Computed values

Compound	Space group	Case	measured	Functional	Remark	Theoretical E_gap [eV]
Ga₄Al₂P₃SbAs₂	Cm	-	-	PBE	-	0.63
hafnium zirconate	I4₁/a	(1 1 0) facet, 3.6 Å thick film	-	HSE06@PBE	-	5.57
InAlSbAs	P3m1	(112̄0) facet, 15.3 Å thick film	-	PBEsol0	-	1.71
PdCd₃	-	thin (111)-oriented layer, slab thickness of about 7 Å	-	PBEsol+SOC	-	0.00
PtPdSe₂S₂	P2₁/c	-	-	PBE	-	0.36
SnPtSe₄	-	isolated sheet	-	PBE	-	0.85
Ga₅P₃As₂	R3m	(112̄0) facet, 5.9 Å thick film	bulk GaAs0.4P0.6 (alloy, F-43m): band gap 2.1 eV (300 K)	HSE03	-	0.86
ZrSiC₂	P3m1	(112̄0) facet, 8.2 Å thick film	-	HSE06@PBE	doubtful: the cells may differ in a second way, such as a distortion that only some of them made, so their differences needn't come from the stated change	1.06
D022 zirconium trialuminide	I4/mmm	(1 0 0) facet, 5.9 Å thick film	bulk ZrAl3 (tetragonal, I4/mmm): band gap 0 eV (a metal, no gap)	PBE	-	0.00
CdHgSTe	P3m1	(11-20) surface, 6.6 Å film	-	HSE06	-	2.16
Zr₂Se₃S₃	Pm	-	-	PBE0@PBE	-	1.89
GaAl₂P₃	Imm2	-	-	HSE06@PBE	-	2.28
gallium monoarsenide	-	thin (110)-oriented layer, ~8 Å thick, outermost As replaced by Sb	-	r2SCAN	-	0.80
W₂GeSi	P6̄m2	(112̄0) facet, 7.8 Å thick film	-	PBE	-	0.00
karrooite (magnesium dititanate)	-	(0 1 0) facet, 9.8 Å thick film	bulk MgTi2O5 (pseudobrookite, Cmcm): band gap 3.4 eV	HSE06	-	4.19
GeSi₃	P2/m	(0 0 1) facet, 13.4-Å-thick slab passivated with hydrogen	-	r2SCAN	-	0.87
Na2HgO2	-	(110) film, about 7 Å thick	-	LAK	-	2.36
In₂ClBr	Amm2	isolated sheet, thickness of 3 layers	-	HSE06@PBE	-	1.75
cotunnite-type zirconium(IV) oxide	Pnma	(0 0 1) facet, 12.9 Å thick film	bulk ZrO2 (phase not stated): band gap 5.7 eV (approximate)	PBE0@PBE	-	5.96
HgIn	R3̄m	-	band gap 0 eV (a metal, no gap)	PBE	-	0.00
TlI	Cmcm	sheet, 1 layer	bulk TlI (Cmcm): band gap 2.8 eV	HSE06@PBE	-	3.38
FeCo₃	Pm3̄m	(1 1 1) facet, 6.0 Å thick film	-	LDA	-	0.00
WGeSi	I4mm	(1 1 0) facet, 18.4 Å thick film	-	PBE	-	0.00
In₄TeSeS₂	Pm	-	-	HSE06@PBE	-	1.22
GeSiO₄	Cmmm	(1 0 0) facet, 15.3 Å thick film	-	HSEsol	-	4.33
monoclinic InGaO₃	-	(1 0 0) facet, 12.9 Å thick film	bulk InGaO3 (β-Ga2O3 type, C2/m): band gap 3.3 eV (approximate)	PBE	-	1.61
HfGa₂	I4₁/amd	(0 0 1) facet, 18.9 Å thick film	-	PBEsol	-	0.00
zincblende copper monochloride	F4̄3m	(1 1 0) facet, 11.2 Å thick film	bulk CuCl (F-43m): band gap 3.4 eV (4 K)	HSE06	-	3.12
HfGeO4	Cmmm	(100) surface, 6.5 Å film	-	PBEsol	-	1.67
Sn₃PtSe₈	R3̄m	-	-	WC	-	0.33
silver diphosphide	P2₁/c	(0 0 1) facet, 10.7 Å thick film	-	PBEsol	doubtful: the gap is so narrow that the bands may be crossed or inverted	0.07
Sr₂SeS	P4/mmm	-	-	HSE06@PBE	-	3.24